DFT results

compound & space group & case & functional & remark & computed band gap [eV] & expt. \\
\hline
zinc-blende mercury selenide & - & (1 1 0) facet, t_film = 4.3 Å & HSE06 & - & 1.91 & bulk HgSe (F-43m): band gap 0.0 eV (zero-gap material) \\
3R-tungsten disulfide & - & 2D sheet, N = 2 layers & PBE & - & 1.40 & WS2 (R3m): optical gap 2.02 eV (film, 1 layer, photoluminescence band centre) \\
ordered W₀.₅Mo₀.₅Si₂ & Cmme & (1 1 0) facet, t_film = 5.9 Å & LDA & - & 0.00 & - \\
Ce₂O₃ (cerium(III) oxide) & - & slab model of the (0001) surface, ~12 Å thick, outermost O replaced by S & r2SCAN & doubtful: so small a gap may close between the k-points & 0.02 & - \\
RbTlSnF₆ (rubidium thallium tin fluoride) & P3m1 & - & HSE06 & - & 6.24 & - \\
beta-gallium selenide & P6₃/mmc & 2D sheet, N = 4 layers & HSE06@PBE & - & 1.87 & GaSe (P63/mmc): optical gap 3.3 eV (nanostructure, 1 layer, cathodoluminescence) \\
CdMnSe₂ (cadmium manganese selenide) & R3m & (11-20) facet, t_film = 8.6 Å & PBEsol & - & 0.48 & - \\
GeC (germanium carbide) & - & 2D sheet & PBEsol & - & 2.04 & - \\
Si3C2Ge & C2221 & (110) surface, 13.6 Å film & HSE03 & - & 0.93 & - \\
ordered Hf₀.₅Ti₀.₅Si₀.₅Ge₀.₅Te₄ & - & 2D sheet & PBEsol & - & 0.52 & - \\
TiGeO₄ & Cmmm & (0 1 0) facet, t_film = 16.1 Å & PBE0 & - & 3.42 & - \\
Li2HfO3 & C2/c & - & PBE & doubtful & 4.44 & - \\
Ta3NbC3 & Cm & - & PBEsol & - & 0.00 & - \\
Al2PAs & R3m & - & revTPSS & - & 1.35 & - \\
RhWO₂S₂ & Cmmm & - & PBE & - & 0.00 & - \\
ordered Ba₂Hg₀.₅Cd₀.₅Sn & R-3m & - & PBEsol & - & 0.00 & - \\
ordered Ga₀.₇₅Al₀.₂₅P₀.₅As₀.₅ & Cm & (0 1 0) facet, t_film = 7.9 Å & HSE06@PBE & - & 1.78 & - \\
laurionite-type HPbOBr & - & (1 0 0) facet, t_film = 10.9 Å & HSE06 & - & 3.82 & - \\
HfS2 & - & sheet & HSE06@PBE & - & 2.06 & - \\
In2GaSe2S & - & sheet & LDA & - & 1.87 & - \\
orthorhombic silver indium sulfide & - & (0 1 0) facet, t_film = 8.2 Å & HSE06@PBE & - & 2.32 & bulk AgInS2 (orthorhombic, Pna21): band gap 1.96 eV (single crystal) \\
wurtzite indium arsenide & P6₃mc & (10-10) facet, t_film = 15.1 Å & RPBE & - & 0.40 & InAs (wurtzite, P63mc): band gap 0.44 eV (nanostructure, 300 K, polarized photocurrent spectroscopy) \\
α-magnesium hydride & P4₂/mnm & (1 0 0) facet, t_film = 11.3 Å & HSE06@PBE & - & 4.41 & - \\
orthorhombic ZnSb & Pbca & - & HSE06@PBE & doubtful: the step to a band edge, which was taken from another method's bands, may not hold here & 0.53 & band gap 0.5 eV \\